Computed values

AuCuIn2Bi4 [P3m1] | revTPSS | calculated band-gap energy: 0.00 eV
4H-SiC [P63mc], started as P63mc (form 1) | r2SCAN | mass per unit volume: 3.225 g/cm3 | average distance from each atom to its closest neighbor: 1.884 Å | length of lattice vector a: 3.077 Å | c: 10.07 Å | shortest interatomic distance involving Si: 1.883 Å [lab value: density 3.22 g/cm³ (4H, 298 K, from lattice parameters), a = 3.081, c = 10.085 Å (4H)]
Sn6S5 [C2/m], uniaxially strained by -0.8% along [001] | CHGNet 0.3.0 (machine-learned potential) (remark: doubtful: it relaxed to a cell whose proportions differ from the given one's by over 8%) | volume per atom: 26.0 Å³/atom
LiAlSiGeO6 [P2] | PET-OMat-S (machine-learned potential) | volume per atom: 14.2 Å³/atom
Lu2AlSi2 [Immm] | HSEsol+SOC | calculated band-gap energy: 0.00 eV
oxygen [P42/mnm], at a pressure of 4 GPa | rev-vdW-DF2 | volume per atom: 13.1 Å³/atom
CsTlTcFCl5 [P42mc] | LDA (remark: doubtful: it includes the strain energy of another functional's geometry) | relative energy E_rel (reference: Imm2 ordering): -3.866 meV atom⁻¹
LaHgGa [P63/mmc] | PBEsol | volume per atom: 24.4 Å³/atom
MnBSbO [Pmc21] | r2SCAN | magnetic moment: 0.00 μB per atom
SrCaSn2O6 [P4/mmm] | AM05 | calculated smallest direct gap: 1.023 eV
Li2ReBr6 [P-31m] | LDA (remark: not the ground state) | magnetic moment: 0.33 μB per atom
WTi2S2Se4 [P3m1], -3% biaxial strain in the (0001) plane | LDA | calculated band-gap energy: 0.00 eV
Ba4Sr3MgGe4 [Pm] | MACE-MPA-0+D3(BJ) (machine-learned potential) | volume per atom: 33.1 Å³/atom
CdTe [P6422] | PBE0 | calculated band-gap energy: 1.51 eV [lab value: CdTe (phase not stated): band gap 1.5 eV (rounded value)]
BaSrTl2I6 [R3] | PBEsol (remark: without LO-TO splitting) | top zone-centre optical mode: 117 cm⁻¹
BaGa2Se4 [Cccm], under biaxial strain of +2.25% in the (010) plane, other dimensions fixed | r2SCAN | hole effective mass (harmonic mean over directions): 0.651 mₑ | strain energy: 6.725 meV atom⁻¹ | ⟨σ∥⟩ (tension positive): 1.609 GPa
LiScTaCoCu2Al3 [Pm], +0.8% biaxial strain in the (001) plane | r2SCAN | length of lattice vector a: 6.287 Å | length of lattice vector b: 3.870 Å | c: 6.314 Å | mass per unit volume: 6.088 g/cm3 | average distance from each atom to its closest neighbor: 2.479 Å | min. Li–1NN distance: 2.650 Å
Sc2Ag2Cu2InSn [P-4m2] | r2SCAN | formation enthalpy: -0.32 eV/atom
Ti2Ni [I4/mcm] | r2SCAN | formation enthalpy: -0.27 eV/atom [lab value: Ti2Ni (Fd-3m): formation enthalpy -20 kcal/mol (298 K)]
Y3GaSe2 [C2/c] | r2SCAN | electronic density of states near the Fermi level (within about 0.4 eV): 0.301 states/eV per atom | relative energy E_rel (reference: Immm ordering): 7.203 meV atom⁻¹
HfCo4Ge3 [I4/mmm] | r2SCAN (remark: doubtful: it relaxed to a cell whose proportions differ from the given one's by over 8%) | polycrystalline shear wave velocity: 1.530 km/s | θD from the mean sound velocity: 221.0 K
BeZn3S4 [P-43m] | PET-MAD-S 1.6 (machine-learned potential) | bulk modulus K: 79 GPa
TaNbAs2 [Imm2], +2.4% biaxial strain in the (001) plane, other dimensions held | PET-OMat-S (machine-learned potential) | lowest optical-branch frequency at the BZ center (negative for an imaginary mode): 124.5 cm⁻¹
ordered TiSe1.2Te0.8 [P-3m1] | rVV10 | formation enthalpy: -0.90 eV/atom
InSbP2O8 [C2/m] | PBEsol | median optical transition energy: 8.016 eV
plutonium monoselenide [Pm-3m] | HSEsol | largest atomic spin magnetic moment: 5.690 Bohr magnetons
Hg2MgZnSe4 [Aem2] | LDA (remark: doubtful: it includes the strain energy of another functional's geometry) | relative energy E_rel (reference: I-4 ordering): -1.796 meV atom⁻¹
MgTaRuCu [F-43m] | PBEsol | electronic density of states near the Fermi level (within about 0.2 eV): 0.659 states/eV per atom | avg. Fermi velocity vF: 3.926 10⁵ m/s | shear modulus (VRH average): 52.01 GPa | VRH Young's modulus: 142.1 GPa | C11: 210.7 GPa | C12: 159.8 GPa
Hf2IrRhPd2Ga2 [P-4m2] | LDA (remark: doubtful: it includes the strain energy of another functional's geometry) | formation enthalpy: -0.78 eV/atom
Sn3Si4C2Ge5 [R3m] | LDA | formation enthalpy: 0.41 eV/atom
Fe3Si [Fm-3m] | SevenNet-0 (machine-learned potential) | volume per atom: 11.0 Å³/atom [lab value: volume 11.34 Å³/atom (diffraction)]
SnZrSe2Te2 [C2/m] | optB88-vdW | volume per atom: 30.4 Å³/atom